Relaxed structures from a DFT study of Rh on Zr's site in ZrSiO4 (I41/amd)

They can include metastable forms and reference structures, such as a clean host or a free molecule. Learned potentials proposed many of the starting structures, and made any amorphous part.

A periodic cell (O64RhSi16Zr15, charge -1), relaxed in r2SCAN with forces of up to 0.35 eV/Å left:
96
Lattice="6.6226 -6.6226 5.988 6.6226 6.6226 5.988 -6.6226 -6.6226 5.988" pbc="T T T"
O -1.223 -1.659 2.669
O 1.222 -1.658 2.67
Si -0.001 -1.659 3.733
Zr 3.32 1.654 3.747
O 3.337 -2.876 4.169
O 3.339 -0.442 4.169
O -0.001 -2.876 4.809
O 0 -0.444 4.811
Zr 0 -4.96 5.252
Si 3.377 -1.659 5.255
O -4.526 -4.978 5.66
O -2.09 -4.966 5.676
O 2.091 -4.966 5.676
O 4.527 -4.977 5.66
O 2.09 1.647 5.675
O 4.526 1.659 5.661
O 2.112 -1.66 6.299
O 4.565 -1.66 6.347
Si -3.318 -4.97 6.74
Si 3.318 -4.97 6.739
Zr -0.001 -1.657 6.723
Si 3.317 1.651 6.739
Zr 6.624 4.965 6.727
O 0.001 -3.738 7.145
O 0.001 -6.173 7.182
O 6.623 -6.163 7.174
O 6.625 -3.713 7.178
Rh 6.626 -1.661 7.189
O 6.624 0.396 7.177
O 6.623 2.846 7.178
O -3.318 -6.19 7.812
O 3.317 -6.19 7.811
O -3.323 -3.753 7.811
O 3.323 -3.753 7.811
O 3.323 0.434 7.811
O 3.318 2.871 7.811
Zr -3.299 -8.283 8.237
Zr 3.299 -8.282 8.242
Si 0 -4.944 8.241
Si 6.623 -4.94 8.243
Zr 3.299 -1.66 8.206
Si 6.623 1.621 8.244
O -1.222 -8.283 8.635
O 1.221 -8.282 8.634
O -1.215 -1.66 8.651
O 1.215 -1.66 8.651
O 5.379 -1.661 8.762
O 7.867 -1.662 8.764
O 5.405 -4.955 9.324
O 7.841 -4.956 9.325
O -1.236 -4.9 9.283
O 1.237 -4.9 9.284
O 5.404 1.635 9.324
O 7.842 1.636 9.325
Si 0 -8.283 9.743
Zr 3.306 -4.968 9.736
Si 0 -1.66 9.739
Zr 3.302 1.652 9.736
Zr 9.943 1.652 9.734
Si 6.622 -1.66 9.827
O 3.285 -9.5 10.158
O 3.284 -7.063 10.158
O 3.311 -2.877 10.155
O 9.935 -2.877 10.156
O 3.312 -0.441 10.155
O 9.935 -0.441 10.156
O 0 -9.61 10.618
O 0 -6.952 10.615
O -0.001 -2.88 10.813
O 0 -0.439 10.812
O 6.622 -2.889 10.857
O 6.623 -0.431 10.857
Zr 0.001 -11.523 11.223
Si 3.245 -8.282 11.242
Zr 0 -5.04 11.221
Zr 6.621 -4.984 11.243
Si 3.309 -1.659 11.228
Si 9.937 -1.659 11.228
O 2.096 -4.962 11.648
O 4.532 -4.976 11.664
O 2.057 -8.282 12.334
O 4.509 -8.283 12.287
O 2.092 -1.658 12.302
O 4.532 -1.658 12.296
O 8.714 -1.659 12.297
O 11.152 -1.659 12.303
Si 3.305 -4.971 12.728
Zr 6.621 -1.661 12.78
O 6.623 -6.204 13.135
O 6.624 -3.768 13.17
O 3.298 -6.189 13.799
O 3.304 -3.752 13.8
Zr 3.325 -8.281 14.194
Si 6.623 -4.997 14.229
O 5.388 -5.04 15.273
O 7.858 -5.04 15.273

A periodic cell (O64RhSi16Zr15, charge +1, atomic moments summing to 1.9 μB), relaxed in r2SCAN with forces of up to 0.24 eV/Å left:
96
Lattice="6.6226 -6.6226 5.988 6.6226 6.6226 5.988 -6.6226 -6.6226 5.988" pbc="T T T"
O -1.222 -1.66 2.667
O 1.222 -1.66 2.668
Si 0 -1.661 3.732
Zr 3.322 1.649 3.751
O 3.375 -2.878 4.186
O 3.377 -0.441 4.185
O 0 -2.873 4.815
O 0 -0.449 4.815
Zr 0 -4.959 5.259
Si 3.422 -1.659 5.255
O -4.537 -4.975 5.666
O -2.095 -4.962 5.672
O 2.096 -4.962 5.671
O 4.537 -4.975 5.665
O 2.095 1.643 5.671
O 4.537 1.657 5.666
O 2.182 -1.66 6.32
O 4.664 -1.66 6.36
Si -3.321 -4.968 6.742
Si 3.321 -4.967 6.741
Zr 0 -1.657 6.71
Si 3.32 1.649 6.741
Zr 6.624 4.961 6.732
O 0.001 -3.727 7.144
Rh 6.625 -1.666 7.087
O 0.001 -6.171 7.172
O 6.623 -6.12 7.159
O 6.623 -3.661 7.164
O 6.623 0.335 7.162
O 6.623 2.797 7.161
O -3.316 -6.183 7.822
O 3.315 -6.183 7.821
O -3.345 -3.736 7.805
O 3.344 -3.737 7.805
O 3.343 0.418 7.805
O 3.316 2.863 7.821
Zr -3.294 -8.284 8.235
Zr 3.294 -8.283 8.24
Si 0 -4.941 8.228
Zr 3.248 -1.659 8.248
Si 6.623 1.6 8.25
Si 6.623 -4.925 8.25
O -1.217 -8.284 8.646
O 1.217 -8.284 8.645
O -1.208 -1.66 8.648
O 1.208 -1.659 8.648
O 5.431 -1.659 8.692
O 7.816 -1.659 8.693
O -1.231 -4.904 9.282
O 1.231 -4.903 9.282
O 5.403 -4.932 9.316
O 7.843 -4.933 9.317
O 5.402 1.609 9.316
O 7.844 1.609 9.316
Si 0 -8.276 9.745
Zr 3.303 -4.973 9.74
Si 0 -1.659 9.742
Zr 3.301 1.656 9.739
Zr 9.943 1.656 9.737
Si 6.623 -1.66 9.829
O 3.247 -9.502 10.175
O 3.246 -7.062 10.175
O 3.328 -2.868 10.15
O 9.918 -2.869 10.151
O 3.327 -0.449 10.151
O 9.919 -0.449 10.152
O 0 -9.571 10.694
O 0 -6.974 10.677
O 0 -2.875 10.814
O 6.623 -2.889 10.84
O 0 -0.442 10.813
O 6.623 -0.432 10.842
Zr 0.001 -11.567 11.191
Si 3.201 -8.282 11.242
Zr 0 -4.998 11.188
Si 3.312 -1.659 11.239
Si 9.934 -1.659 11.24
Zr 6.621 -4.986 11.251
O 2.086 -4.965 11.653
O 4.527 -4.979 11.66
O 1.958 -8.282 12.347
O 4.44 -8.283 12.308
O 2.089 -1.659 12.302
O 4.535 -1.659 12.305
O 8.712 -1.659 12.306
O 11.156 -1.659 12.304
Si 3.302 -4.974 12.729
Zr 6.622 -1.661 12.788
O 6.623 -6.214 13.135
O 6.623 -3.769 13.159
O 3.278 -6.205 13.793
O 3.306 -3.759 13.81
Zr 3.376 -8.281 14.237
Si 6.622 -4.997 14.216
O 5.394 -5.03 15.275
O 7.851 -5.03 15.274

A periodic cell (O64RhSi16Zr15, charge +1, atomic moments summing to 3.8 μB), relaxed in r2SCAN with forces of up to 0.21 eV/Å left:
96
Lattice="6.6226 -6.6226 5.988 6.6226 6.6226 5.988 -6.6226 -6.6226 5.988" pbc="T T T"
O -1.219 -1.66 2.672
O 1.219 -1.659 2.673
Si 0 -1.66 3.745
Zr 3.315 1.654 3.749
O 3.359 -2.879 4.183
O 3.359 -0.44 4.183
O 0 -2.879 4.817
O 0 -0.44 4.816
Zr 0 -4.972 5.249
Si 3.374 -1.66 5.252
O -4.539 -4.961 5.675
O -2.096 -4.967 5.667
O 2.096 -4.967 5.667
O 4.54 -4.961 5.674
O 2.095 1.648 5.666
O 4.54 1.642 5.674
O 2.149 -1.66 6.32
O 4.602 -1.66 6.372
Si -3.315 -4.967 6.744
Si 3.315 -4.967 6.743
Zr -0.001 -1.657 6.731
Si 3.314 1.647 6.743
Rh 6.623 -1.66 6.798
Zr 6.624 4.963 6.756
O 6.623 -3.653 7.121
O 6.623 0.334 7.122
O 0.001 -6.181 7.168
O 6.623 -6.11 7.16
O 0.001 -3.74 7.159
O 6.623 2.791 7.162
O -3.316 -6.187 7.82
O 3.315 -6.186 7.819
O -3.317 -3.743 7.814
O 3.317 -3.744 7.814
O 3.317 0.424 7.814
O 3.316 2.867 7.819
Zr -3.306 -8.283 8.235
Zr 3.307 -8.282 8.24
Si 0 -4.958 8.231
Si 6.623 -4.898 8.239
Si 6.623 1.579 8.241
Zr 3.286 -1.66 8.26
O -1.22 -8.282 8.648
O 1.22 -8.281 8.647
O -1.211 -1.66 8.658
O 1.212 -1.66 8.658
O 5.39 -1.659 8.72
O 7.856 -1.659 8.72
O -1.218 -4.951 9.306
O 1.219 -4.951 9.306
O 5.402 -4.912 9.301
O 7.844 -4.912 9.302
O 5.4 1.593 9.302
O 7.845 1.593 9.302
Si 0 -8.281 9.716
Zr 3.31 -4.969 9.739
Si 0 -1.659 9.74
Zr 3.306 1.651 9.737
Zr 9.938 1.651 9.735
Si 6.623 -1.659 9.775
O 3.264 -9.503 10.172
O 3.264 -7.061 10.172
O 3.297 -2.877 10.167
O 9.949 -2.877 10.167
O 3.297 -0.441 10.168
O 9.949 -0.441 10.168
O 0 -9.522 10.752
O 0 -7.04 10.752
O -0.001 -2.871 10.822
O 6.623 -2.882 10.832
O 0 -0.448 10.822
O 6.623 -0.437 10.833
Zr 0.001 -11.61 11.205
Si 3.249 -8.282 11.239
Zr 0 -4.953 11.206
Zr 6.62 -4.971 11.241
Si 3.302 -1.659 11.243
Si 9.944 -1.659 11.242
O 2.083 -4.98 11.662
O 4.527 -4.974 11.655
O 4.473 -8.283 12.308
O 2.08 -1.66 12.313
O 4.525 -1.659 12.308
O 8.722 -1.66 12.309
O 11.164 -1.659 12.314
O 2.021 -8.283 12.36
Si 3.308 -4.975 12.731
Zr 6.622 -1.66 12.737
O 6.623 -6.202 13.147
O 6.623 -3.759 13.156
O 3.305 -6.199 13.801
O 3.306 -3.755 13.808
Zr 3.338 -8.281 14.248
Si 6.622 -4.983 14.219
O 5.405 -4.99 15.295
O 7.84 -4.99 15.294

A periodic cell (O64RhSi16Zr15, charge +3), relaxed in r2SCAN with forces of up to 0.32 eV/Å left:
96
Lattice="6.6226 -6.6226 5.988 6.6226 6.6226 5.988 -6.6226 -6.6226 5.988" pbc="T T T"
O -1.208 -1.674 2.664
O 1.229 -1.651 2.685
Si -0.003 -1.659 3.743
Zr 3.318 1.64 3.752
O 3.384 -2.869 4.165
O 3.35 -0.436 4.186
O -0.019 -2.862 4.84
O -0.027 -0.451 4.827
Si 3.395 -1.661 5.239
Zr -0.006 -4.96 5.264
O 4.542 -4.956 5.653
O -4.554 -4.922 5.681
O -2.108 -4.938 5.676
O 2.095 -4.909 5.658
O 2.119 1.641 5.67
O 4.58 1.593 5.672
O 2.168 -1.671 6.319
O 4.657 -1.631 6.323
Si 3.323 -4.94 6.723
Zr 0.07 -1.665 6.699
Si 3.346 1.631 6.739
Si -3.329 -4.935 6.752
Zr 6.652 4.987 6.767
O 6.629 2.801 7.15
O 0.049 -6.174 7.155
O 6.621 -6.089 7.163
O -0.045 -3.727 7.173
O 6.616 -3.594 7.185
Rh 6.471 -1.638 7.185
O 6.56 0.326 7.184
O -3.315 -6.164 7.824
O 3.311 -6.158 7.791
O -3.363 -3.715 7.84
O 3.374 -3.707 7.794
O 3.363 0.4 7.806
O 3.355 2.852 7.809
Zr -3.289 -8.271 8.232
Zr 3.334 -8.276 8.18
Si 0.014 -4.963 8.229
Si 6.629 -4.898 8.256
Zr 3.257 -1.648 8.282
Si 6.604 1.621 8.26
O 1.246 -8.413 8.56
O -1.168 -1.652 8.625
O 1.23 -1.669 8.646
O 7.844 -1.65 8.625
O -1.185 -8.131 8.688
O 5.397 -1.687 8.788
O -1.178 -5.04 9.339
O 1.238 -4.894 9.296
O 5.413 -4.896 9.319
O 7.849 -4.921 9.317
O 5.392 1.631 9.328
O 7.832 1.62 9.309
Si 0.059 -8.464 9.647
Zr 3.328 -4.936 9.719
Si 0.03 -1.659 9.736
Zr 3.293 1.661 9.743
Zr 9.937 1.664 9.727
Si 6.686 -1.663 9.825
O 3.156 -9.482 10.136
O 3.273 -7.022 10.059
O 3.308 -2.859 10.173
O 10.001 -2.879 10.189
O 3.308 -0.432 10.176
O 9.953 -0.445 10.18
O -0.111 -9.699 10.588
O 0.53 -7.186 10.714
O 0.006 -2.876 10.81
O 6.702 -2.885 10.846
O 0.025 -0.467 10.825
O 6.678 -0.428 10.829
Si 3.083 -8.209 11.103
Zr -0.009 -11.624 11.177
Zr 0.032 -4.89 11.2
Zr 6.622 -4.981 11.257
Si 9.977 -1.656 11.26
Si 3.323 -1.646 11.258
O 1.378 -7.911 11.707
O 2.079 -4.989 11.661
O 4.521 -5.003 11.656
O 2.101 -1.655 12.326
O 4.554 -1.652 12.314
O 8.744 -1.655 12.294
O 11.199 -1.648 12.315
O 4.067 -8.263 12.351
Si 3.304 -4.988 12.737
Zr 6.646 -1.657 12.741
O 6.635 -6.233 13.113
O 6.577 -3.78 13.17
O 3.216 -6.216 13.809
O 3.331 -3.758 13.806
Si 6.61 -5.03 14.209
Zr 3.438 -8.269 14.35
O 5.375 -5.131 15.252
O 7.849 -5.068 15.257

A periodic cell (O64RhSi16Zr15, charge -3), relaxed in r2SCAN with forces of up to 0.28 eV/Å left:
96
Lattice="6.6226 -6.6226 5.988 6.6226 6.6226 5.988 -6.6226 -6.6226 5.988" pbc="T T T"
O -1.231 -1.615 2.716
O 1.232 -1.614 2.716
Si 0 -1.611 3.772
Zr 3.319 1.671 3.76
O 3.32 -2.874 4.148
O 3.326 -0.429 4.187
O 0 -2.827 4.845
O 0 -0.384 4.833
Si 3.332 -1.669 5.247
Zr 0.001 -4.927 5.254
O -4.534 -4.936 5.674
O -2.096 -4.946 5.688
O 2.098 -4.946 5.687
O 4.534 -4.936 5.673
O 2.1 1.648 5.679
O 4.522 1.71 5.66
Rh 6.623 -1.907 6.135
O 4.55 -1.766 6.295
O 2.104 -1.63 6.312
Si 3.324 1.654 6.745
Si -3.319 -4.948 6.751
Si 3.32 -4.948 6.751
Zr 0 -1.544 6.788
Zr 6.624 5.006 6.764
O 6.623 -3.77 7.087
O 6.623 0.571 7.13
O 6.623 -6.189 7.245
O 0.001 -6.121 7.161
O 0.001 -3.691 7.181
O 6.622 2.99 7.234
O -3.336 -6.175 7.814
O 3.336 -6.175 7.814
O -3.299 -3.746 7.835
O 3.3 -3.746 7.835
O 3.412 0.425 7.79
O 3.28 2.871 7.819
Zr -3.288 -8.268 8.247
Si 6.623 -4.905 8.241
Zr 3.406 -1.652 8.239
Si 6.623 1.709 8.241
Zr 3.289 -8.267 8.252
Si 0.001 -4.916 8.251
O -1.233 -8.168 8.651
O 1.233 -8.169 8.651
O -1.227 -1.618 8.678
O 1.227 -1.618 8.679
O 5.308 -1.661 8.848
O 7.938 -1.662 8.849
O -1.231 -4.935 9.302
O 1.232 -4.934 9.302
O 5.401 -4.895 9.321
O 7.845 -4.894 9.321
O 5.407 1.701 9.334
O 7.838 1.701 9.334
O -0.001 -10.077 9.731
Zr 3.307 -4.951 9.75
Si 6.623 -1.628 9.745
Zr 3.296 1.63 9.733
Zr 9.948 1.629 9.73
Si 0.001 -8.409 9.766
Si 0 -1.624 9.753
O 3.304 -9.498 10.137
O 3.298 -7.05 10.176
O 3.263 -2.88 10.191
O 9.983 -2.88 10.191
O 3.306 -0.423 10.203
O 9.94 -0.423 10.203
O 0.001 -7.003 10.694
O -0.001 -2.858 10.817
O 6.623 -0.393 10.838
O 6.623 -2.836 10.865
O 0 -0.429 10.873
Zr 0.002 -11.547 11.232
Si 3.292 -8.291 11.234
Si 3.305 -1.655 11.246
Si 9.941 -1.655 11.246
Zr 0.001 -5.013 11.29
Zr 6.621 -4.909 11.292
O 2.101 -4.912 11.648
O 4.523 -4.974 11.669
O 2.074 -8.389 12.282
O 4.519 -8.253 12.299
O 4.529 -1.651 12.312
O 8.718 -1.652 12.313
O 2.098 -1.647 12.334
O 11.146 -1.647 12.335
Si 3.299 -4.969 12.733
Zr 6.622 -1.602 12.752
O 6.623 -6.083 13.156
O 6.624 -3.704 13.16
O 3.209 -6.198 13.778
O 3.343 -3.751 13.807
Zr 3.217 -8.273 14.226
Si 6.622 -4.84 14.357
O 5.308 -5.298 15.239
O 7.938 -5.297 15.24

A periodic cell (O64RhSi16Zr15, charge -2, atomic moments summing to 1 μB), relaxed in r2SCAN with forces of up to 0.30 eV/Å left:
96
Lattice="6.6226 -6.6226 5.988 6.6226 6.6226 5.988 -6.6226 -6.6226 5.988" pbc="T T T"
O -1.217 -1.66 2.675
O 1.225 -1.66 2.677
Si 0.004 -1.66 3.741
Zr 3.32 1.66 3.748
O 3.322 -2.876 4.166
O 3.322 -0.442 4.166
O 0.005 -2.885 4.803
O 0.005 -0.435 4.802
Zr 0.001 -4.973 5.251
Si 3.33 -1.659 5.257
O -4.526 -4.959 5.669
O -2.091 -4.969 5.677
O 2.091 -4.963 5.676
O 4.523 -4.967 5.663
O 2.09 1.644 5.675
O 4.523 1.65 5.664
O 2.063 -1.659 6.285
O 4.491 -1.66 6.362
Si -3.315 -4.966 6.744
Si 3.316 -4.965 6.743
Zr 0.004 -1.656 6.744
Si 3.314 1.646 6.742
Zr 6.626 4.964 6.737
O 0.002 -3.745 7.148
O 6.606 -3.735 7.144
Rh 6.591 -1.66 7.085
O 6.605 0.418 7.144
O 0 -6.178 7.186
O 6.624 -6.177 7.189
O 6.623 2.858 7.19
O -3.318 -6.192 7.81
O 3.318 -6.189 7.809
O -3.303 -3.759 7.823
O 3.31 -3.757 7.822
O 3.31 0.438 7.821
O 3.319 2.871 7.809
Zr -3.299 -8.283 8.236
Zr 3.305 -8.282 8.242
Si 0 -4.947 8.243
Si 6.62 -4.933 8.234
Zr 3.327 -1.659 8.226
Si 6.62 1.614 8.235
O -1.223 -8.282 8.625
O 1.23 -8.281 8.627
O -1.219 -1.659 8.662
O 1.217 -1.659 8.66
O 5.27 -1.658 8.93
O 7.936 -1.659 8.865
O -1.235 -4.906 9.287
O 1.236 -4.907 9.285
O 5.404 -4.942 9.322
O 7.841 -4.94 9.317
O 5.403 1.622 9.322
O 7.841 1.621 9.317
Si 0.003 -8.282 9.728
Zr 3.303 -4.964 9.741
Si -0.001 -1.659 9.744
Zr 3.299 1.646 9.739
Zr 9.943 1.645 9.734
Si 6.623 -1.659 9.803
O 3.314 -9.5 10.152
O 3.314 -7.063 10.152
O 3.244 -2.893 10.187
O 9.978 -2.89 10.181
O 3.243 -0.424 10.188
O 9.978 -0.428 10.182
O 0 -9.616 10.59
O 0.001 -6.946 10.589
O 0.001 -2.88 10.819
O 0.001 -0.438 10.82
O 6.638 -2.889 10.873
O 6.639 -0.43 10.874
Zr 0 -11.52 11.232
Si 3.31 -8.282 11.242
Zr -0.001 -5.042 11.232
Zr 6.621 -4.97 11.242
Si 3.292 -1.659 11.233
Si 9.951 -1.659 11.232
O 2.096 -4.982 11.657
O 4.532 -4.972 11.665
O 2.157 -8.283 12.35
O 4.579 -8.283 12.268
O 2.09 -1.659 12.326
O 4.527 -1.658 12.287
O 8.726 -1.659 12.298
O 11.158 -1.659 12.32
Si 3.308 -4.975 12.731
Zr 6.625 -1.66 12.757
O 6.624 -6.195 13.137
O 6.623 -3.762 13.175
O 3.319 -6.183 13.81
O 3.304 -3.75 13.797
Zr 3.291 -8.28 14.201
Si 6.623 -4.993 14.231
O 5.388 -5.034 15.276
O 7.858 -5.032 15.274

A periodic cell (O64RhSi16Zr15, charge -2, atomic moments summing to 3 μB), relaxed in r2SCAN with forces of up to 0.16 eV/Å left:
96
Lattice="6.6226 -6.6226 5.988 6.6226 6.6226 5.988 -6.6226 -6.6226 5.988" pbc="T T T"
O -1.23 -1.66 2.696
O 1.231 -1.659 2.697
Si 0 -1.66 3.75
Zr 3.319 1.658 3.754
O 3.321 -2.877 4.175
O 3.322 -0.441 4.175
O 0 -2.883 4.816
O 0 -0.436 4.816
Zr 0 -4.97 5.253
Si 3.313 -1.659 5.26
O -4.517 -4.988 5.663
O -2.087 -4.967 5.683
O 2.088 -4.965 5.682
O 4.518 -4.988 5.662
O 2.086 1.647 5.682
O 4.518 1.67 5.663
O 2.053 -1.659 6.291
O 4.468 -1.659 6.372
Si -3.314 -4.972 6.746
Si 3.314 -4.971 6.746
Zr 0 -1.656 6.748
Si 3.313 1.653 6.745
Zr 6.624 4.963 6.732
Rh 6.623 -1.661 6.899
O 6.623 -3.863 7.115
O 6.622 0.544 7.114
O 6.624 -6.262 7.212
O 0 -6.181 7.186
O 0 -3.747 7.158
O 6.623 2.942 7.213
O -3.316 -6.194 7.815
O 3.315 -6.193 7.815
O -3.311 -3.761 7.823
O 3.312 -3.761 7.823
O 3.312 0.442 7.822
O 3.316 2.874 7.814
Zr -3.304 -8.283 8.24
Zr 3.305 -8.282 8.245
Si 0 -4.954 8.248
Si 6.623 -5.003 8.237
Zr 3.341 -1.66 8.225
Si 6.623 1.683 8.238
O -1.224 -8.281 8.629
O 1.225 -8.281 8.629
O -1.222 -1.659 8.664
O 1.221 -1.659 8.664
O 5.338 -1.659 8.828
O 7.907 -1.66 8.827
O 5.406 -4.976 9.325
O 7.84 -4.975 9.325
O -1.236 -4.921 9.29
O 1.237 -4.92 9.29
O 5.404 1.655 9.324
O 7.841 1.656 9.325
Si 0.001 -8.281 9.726
Zr 3.307 -4.965 9.743
Si 0 -1.659 9.74
Zr 3.303 1.648 9.741
Zr 9.942 1.647 9.739
Si 6.623 -1.659 9.79
O 3.302 -9.501 10.163
O 3.303 -7.062 10.163
O 3.284 -2.887 10.176
O 9.961 -2.887 10.176
O 3.284 -0.431 10.177
O 9.96 -0.431 10.177
O 0 -9.595 10.629
O 0 -6.966 10.626
O 0 -2.882 10.809
O 0 -0.435 10.809
O 6.623 -2.887 10.861
O 6.624 -0.432 10.861
Si 3.31 -8.282 11.247
Zr 0 -5.022 11.25
Zr 6.62 -4.971 11.245
Si 3.303 -1.659 11.233
Si 9.942 -1.659 11.232
Zr 0.001 -11.54 11.25
O 2.105 -4.953 11.651
O 4.536 -4.974 11.67
O 4.569 -8.283 12.279
O 2.095 -1.659 12.317
O 4.529 -1.658 12.295
O 8.718 -1.66 12.297
O 11.15 -1.659 12.317
O 2.155 -8.282 12.359
Si 3.309 -4.97 12.734
Zr 6.622 -1.66 12.751
O 6.623 -6.192 13.147
O 6.623 -3.759 13.175
O 3.311 -6.181 13.81
O 3.307 -3.748 13.803
Zr 3.281 -8.281 14.212
Si 6.623 -4.985 14.236
O 5.388 -5.019 15.28
O 7.858 -5.019 15.28

A periodic cell (O64RhSi16Zr15, atomic moments summing to 1 μB), relaxed in r2SCAN with forces of up to 0.15 eV/Å left:
96
Lattice="6.6226 -6.6226 5.988 6.6226 6.6226 5.988 -6.6226 -6.6226 5.988" pbc="T T T"
O -1.22 -1.66 2.66
O 1.219 -1.659 2.661
Si -0.001 -1.66 3.728
Zr 3.322 1.65 3.748
O 3.352 -2.877 4.173
O 3.352 -0.442 4.173
O 0 -2.875 4.805
O 0 -0.445 4.805
Zr 0 -4.955 5.259
Si 3.4 -1.66 5.254
O -4.536 -4.967 5.664
O -2.095 -4.964 5.674
O 2.096 -4.964 5.673
O 4.537 -4.967 5.663
O 2.095 1.645 5.673
O 4.537 1.648 5.664
O 2.14 -1.66 6.305
O 4.61 -1.66 6.347
Si -3.322 -4.967 6.74
Si 3.322 -4.966 6.739
Zr -0.001 -1.656 6.708
Si 3.321 1.647 6.739
Zr 6.624 4.964 6.728
O 0.001 -3.731 7.139
O 0.001 -6.168 7.18
O 6.623 -6.118 7.161
O 6.623 -3.646 7.2
Rh 6.625 -1.661 7.206
O 6.623 0.327 7.2
O 6.623 2.799 7.163
O -3.319 -6.185 7.815
O 3.318 -6.185 7.815
O -3.337 -3.744 7.808
O 3.336 -3.744 7.808
O 3.336 0.424 7.807
O 3.319 2.865 7.814
Zr -3.298 -8.284 8.236
Zr 3.298 -8.283 8.241
Si 0 -4.937 8.234
Zr 3.268 -1.66 8.221
Si 6.623 -4.924 8.253
Si 6.623 1.605 8.255
O -1.22 -8.282 8.638
O 1.22 -8.281 8.637
O -1.21 -1.66 8.646
O 1.211 -1.659 8.646
O 5.397 -1.659 8.749
O 7.85 -1.659 8.75
O -1.235 -4.89 9.279
O 1.235 -4.89 9.279
O 5.403 -4.937 9.322
O 7.843 -4.937 9.323
O 5.402 1.617 9.322
O 7.844 1.618 9.323
Si 0 -8.282 9.746
Zr 3.303 -4.972 9.738
Si 0 -1.659 9.739
Zr 3.3 1.654 9.736
Zr 9.945 1.654 9.734
Si 6.623 -1.66 9.85
O 3.27 -9.501 10.162
O 3.27 -7.063 10.162
O 3.315 -2.874 10.153
O 9.932 -2.875 10.153
O 3.316 -0.444 10.153
O 9.931 -0.443 10.154
O 0 -9.609 10.627
O 0 -6.954 10.626
O 0 -2.876 10.813
O 0 -0.443 10.814
O 6.623 -2.892 10.861
O 6.623 -0.428 10.862
Zr 0.001 -11.539 11.189
Si 3.223 -8.282 11.241
Zr 0 -5.024 11.189
Si 3.309 -1.659 11.231
Si 9.938 -1.659 11.231
Zr 6.621 -4.988 11.25
O 2.086 -4.974 11.652
O 4.527 -4.977 11.661
O 2.012 -8.282 12.334
O 4.481 -8.283 12.293
O 2.09 -1.659 12.301
O 4.533 -1.658 12.299
O 8.714 -1.659 12.3
O 11.155 -1.659 12.303
Si 3.301 -4.975 12.727
Zr 6.622 -1.66 12.793
O 6.623 -6.21 13.128
O 6.623 -3.772 13.168
O 3.285 -6.198 13.795
O 3.304 -3.757 13.803
Zr 3.356 -8.281 14.209
Si 6.623 -5.004 14.222
O 5.388 -5.051 15.268
O 7.857 -5.051 15.268

A periodic cell (O64RhSi16Zr15, charge +2, atomic moments summing to 2.8 μB), relaxed in r2SCAN with forces of up to 0.27 eV/Å left:
96
Lattice="6.6226 -6.6226 5.988 6.6226 6.6226 5.988 -6.6226 -6.6226 5.988" pbc="T T T"
O -1.218 -1.659 2.671
O 1.218 -1.658 2.673
Si -0.001 -1.66 3.743
Zr 3.31 1.649 3.753
O 3.374 -2.879 4.183
O 3.377 -0.441 4.183
O 0 -2.876 4.823
O 0 -0.446 4.824
Zr 0 -4.957 5.257
Si 3.41 -1.66 5.25
O -4.538 -4.974 5.672
O -2.094 -4.964 5.671
O 2.095 -4.964 5.67
O 4.538 -4.974 5.671
O 2.094 1.644 5.67
O 4.538 1.656 5.671
O 2.181 -1.661 6.323
O 4.67 -1.659 6.342
Si -3.316 -4.969 6.744
Si 3.317 -4.968 6.743
Zr -0.001 -1.657 6.713
Si 3.316 1.648 6.743
Zr 6.624 4.964 6.749
Rh 6.624 -1.662 7.049
O 6.624 -3.668 7.145
O 6.623 0.348 7.142
O 0.001 -6.185 7.176
O 6.623 -6.124 7.161
O 0 -3.733 7.162
O 6.623 2.805 7.165
O -3.311 -6.186 7.823
O 3.31 -6.185 7.822
O -3.335 -3.738 7.81
O 3.335 -3.738 7.81
O 3.334 0.418 7.809
O 3.312 2.865 7.822
Zr -3.32 -8.284 8.231
Zr 3.32 -8.283 8.236
Si 0.001 -4.955 8.232
Si 6.623 -4.922 8.249
Zr 3.243 -1.66 8.248
Si 6.623 1.6 8.249
O -1.225 -8.286 8.644
O 1.224 -8.286 8.644
O -1.208 -1.659 8.648
O 1.209 -1.659 8.648
O 5.436 -1.659 8.662
O 7.811 -1.659 8.663
O -1.218 -4.945 9.308
O 1.219 -4.943 9.308
O 5.405 -4.932 9.313
O 7.841 -4.932 9.314
O 5.403 1.608 9.312
O 7.842 1.609 9.313
Si 0 -8.282 9.705
Zr 3.315 -4.973 9.742
Si 0 -1.657 9.735
Zr 3.311 1.656 9.74
Zr 9.933 1.655 9.738
Si 6.623 -1.66 9.809
O 3.328 -2.869 10.149
O 9.919 -2.869 10.149
O 3.327 -0.449 10.15
O 3.248 -9.502 10.172
O 3.246 -7.062 10.172
O 9.92 -0.449 10.15
O -0.002 -9.536 10.717
O -0.002 -7.007 10.693
O -0.001 -2.865 10.815
O 6.623 -2.888 10.823
O 0 -0.449 10.815
O 6.623 -0.434 10.825
Zr 0.001 -11.629 11.219
Si 3.214 -8.282 11.237
Zr 6.621 -4.987 11.249
Zr 0 -4.926 11.22
Si 3.311 -1.66 11.239
Si 9.935 -1.66 11.239
O 2.084 -4.967 11.659
O 4.528 -4.978 11.659
O 1.952 -8.282 12.328
O 4.441 -8.283 12.312
O 2.085 -1.66 12.301
O 4.533 -1.659 12.306
O 8.714 -1.66 12.307
O 11.16 -1.66 12.302
Si 3.306 -4.974 12.731
Zr 6.622 -1.662 12.754
O 6.623 -6.209 13.152
O 6.623 -3.758 13.162
O 3.287 -6.205 13.797
O 3.31 -3.757 13.81
Zr 3.381 -8.281 14.236
Si 6.623 -4.985 14.22
O 5.405 -4.991 15.298
O 7.84 -4.992 15.298
